First-principles data

- cesium indium bismuth chloride (Cs2InBiCl6) (P4/mmm, #123): MACE-MPA-0 (machine-learned potential) volume 37 Å³/atom
- MgCa2TeO6 (Fm-3m, #225): SevenNet-l3i5 (machine-learned potential) volume 12 Å³/atom
- nickelous bromide (NiBr2) (R-3m, #166): PBE+D3(BJ) volume 23 Å³/atom [experimental value: volume = 24.21 Å³/atom (diffraction)]
- CuO (P42/mmc), -1.5% biaxial strain in the (001) plane: vdW-DF-cx volume 11 Å³/atom [experimental value: unstrained CuO (C2/c): volume = 10.13 Å³/atom (diffraction)]